First-principles data

| Crystal | Symmetry | lab value | Functional | max. atomic spin moment ms [μB] |
|---|---|---|---|---|
| rhombohedral chromium(III) chloride | - | ordered moment = 2.86 μB (for Cr, at 5.5 K, by neutron diffraction, on a single crystal) | r2SCAN+rVV10 | 2.955 |
| iron(III) niobate | Cmmm, #65 | - | GGA-PBE | 3.906 |